DFT results

Formula	Symmetry	Case	Functional	Remark	Average volume per atom [Å³ per atom]	experiment
FeTiF6	P-1	-	CHGNet 0.3.0 (machine-learned potential)	not the ground state	14.9	-
Ti2SnN	P63/mmc	-	MS-B86bl	-	14.4	-
Cr6AlSi	P4/mmm	-	optB88-vdW	doubtful	12.2	-
VTaCO	P-6m2	-	LAK	-	12.1	-
MgZnO2	P-4m2	-	PET-OMAD-S (machine-learned potential)	-	11.9	-
CaMg3Se4	Cm	at p = 3 GPa	HSE06	-	24.9	-
FePd3Al4	P4/mmm	-	HSE06	-	13.4	-
cadmium(II) oxide (CdO)	R3m	-	CAM-B3LYP	-	16.3	CdO (Fm-3m): volume 12.95 Å³/atom (diffraction)
B2 PtAl	Pm-3m	-	MS1	-	14.2	-
Zn3Sc2Os	P4/mmm	-	SevenNet-0 (machine-learned potential)	-	16.8	-
trirutile magnesium tantalate	-	+3% isotropic strain within the (001) plane	PBEsol	-	11.9	unstrained MgTa2O6 (P42/mnm): volume 11.38 Å³/atom (diffraction)
Mg5ZnO6	R32	+1% isotropic strain within the (0001) plane	WC	-	11.5	-
cubic cadmium sulphide	F-43m	-	PBEsol	-	24.7	volume 24.81 Å³/atom (diffraction)
ScAuIn5	P4/mmm	-	PBEsol	-	22.9	-
Zn4GaSn	Pmmm	-	r2SCAN+SOC	-	17.2	-
Pt2Mo-type VNi2	Immm	+2% uniaxial strain along [001]	PBEsol	-	11.1	unstrained VNi2 (Immm): volume 11.57 Å³/atom (diffraction)